Simulation summary

## Cu3MnTi4 (space group P4/mmm)
r²SCAN+rVV10 results
net magnetic moment μ: 0.33 μB/atom

## C18H12N6NiS4 (space group P-1), under 4 GPa
r²SCAN+D3(BJ) results
lattice constant a: 6.897 Å
b: 8.431 Å
lattice parameter c: 8.817 Å
density: 1.933 g/cm³
average nearest-neighbor distance ⟨d_NN⟩: 1.205 Å
smallest first-neighbour distance of carbon: 1.075 Å

## C10H2F4O2S (space group P-1)
rVV10 results
conduction-band effective mass: 1.03 m_0

## Sn2CdMgCs4 (space group C2/m), ordered C2/m structure with 100% unlike-atom pairs
r²SCANh results
computed band gap: 0.84 eV

## AuNiCr2 (space group P4/mmm), [110] axis strained by +2.4%, remaining dimensions unchanged
PET-OMat-S (machine-learned potential) results
E_strained − E_unstrained: 8.246 meV per atom
uniaxial tensile stress (negative in compression): 7.973 GPa

## Cd2MgSe2Te (space group P3m1)
GGA-PBEsol results
ΔH_f: -0.65 eV atom⁻¹

## Ti5Co2 (space group C2/c)
r²SCAN results
smallest first-neighbour distance of cobalt: 2.302 Å
longest Co–neighbour distance in the first coordination sphere: 2.909 Å

## HgSn2PbTe4 (space group Imma), ordered Imma structure with 62% unlike-atom pairs
DFT-LDA results
remark: doubtful: it includes the strain energy of another functional's geometry
energy difference ΔE with respect to the P2/m ordered configuration: 2.147 meV per atom

## AlFe2V (space group Fm-3m), -0.5% (001) biaxial strain
SCAN results
V/N: 11.1 Å³ per atom

## Ag3SiTe4 (space group Pmn21)
HSE results
DOS near E_F (about ±0.4 eV): 0.416 states/eV per atom

## PbRhSc3Y3Si (space group P-6), -3.6% (0001) biaxial strain
r²SCAN results
E_strained − E_unstrained: 20.73 meV per atom
mean biaxial stress (tension positive): -3.706 GPa

## AuNi6Rh (space group P4/mmm)
PET-OMat-S (machine-learned potential) results
V/N: 12.2 Å³ per atom

## Cd6La2SiGe (space group Amm2)
SG4 results
remark: doubtful: it includes the strain energy of another functional's geometry
ΔH_f: -0.38 eV atom⁻¹

## WVCN (space group P3m1), ε_[1-100] = -1.6%, uniaxial
MACE-MPA-0 (machine-learned potential) results
E_strained − E_unstrained: 2.316 meV per atom
uniaxial tensile stress (negative in compression): -4.964 GPa

## HfYGe (space group P4/nmm)
r²SCAN results
B_0: 92 GPa

## GaIr2Ti (space group Fm-3m)
r²SCAN results
V/N: 14.4 Å³ per atom

## ScTiAg4 (space group P4/mmm)
r²SCAN results
net magnetic moment μ: 0.14 μB/atom

## ZrHfO2Se2 (space group Pmm2), under 10 GPa
GGA-PBEsol results
remark: doubtful
ε(0): 35.5

## HgMgCa2As4 (space group I-4m2)
r²SCAN results
V/N: 22.7 Å³ per atom

## L21 Co2MnSi, (001) biaxial strain, ε_∥ = +1.6%, ε_⊥ = 0
WC results
net magnetic moment μ: 1.25 μB/atom
measured: unstrained Co2MnSi (L2_1 Heusler, Fm-3m): saturation moment per atom = 1.242 μB (5 K, SQUID magnetometry)

## Sn6Ru5Co (space group C2/m), -2.4% (001) biaxial strain
r²SCAN results
remark: doubtful
V/N: 19.0 Å³ per atom

## Ga3CuAgNi3 (space group Pmm2)
TASK results
computed band gap: 0.00 eV

## Sc4P2SbAsO16 (space group Immm), +2.4% uniaxial strain along [010]
r²SCAN results
computed band gap: 1.61 eV

## GeHfO3 (space group Pm-3m), under 3 GPa
r²SCAN results
V/N: 13.4 Å³ per atom

## GaRuMn2 (space group P4/mmm)
WC results
remark: not the ground state
net magnetic moment μ: 1.15 μB/atom
measured: GaRuMn2 (C1b, F-43m): saturation moment per atom = 0.1 μB (cubic film)

## CuPd3Pt2 (space group P4/mmm), ε_[100] = +1.6%, uniaxial
r²SCAN+D3(BJ)-ATM results
DOS near E_F (about ±0.2 eV): 1.399 states/eV per atom
E_strained − E_unstrained: 1.752 meV per atom
uniaxial tensile stress (negative in compression): 2.409 GPa

## In4GaP4Bi (space group R3m)
SevenNet-0 (machine-learned potential) results
lowest zone-centre optic mode frequency (negative when imaginary): 27.91 cm-1

## Cu2NiTi (space group P4/nmm)
SCAN results
DOS near E_F (about ±0.2 eV): 0.437 states/eV per atom

## Al2CaTe4 (space group I422)
HSE results
B_0: 28 GPa

## GeSbTe3 (space group R3m), +4.5% biaxial strain in the (0001) plane
HSE results
computed band gap: 0.00 eV

## Pd9Fe2Hf (space group P4/mmm), +2% (110) biaxial strain
HSE12s results
computed band gap: 0.00 eV

## C2N2S2Se (space group Pnma)
N12 results
hole effective mass (harmonic mean over directions): 2.614 m_0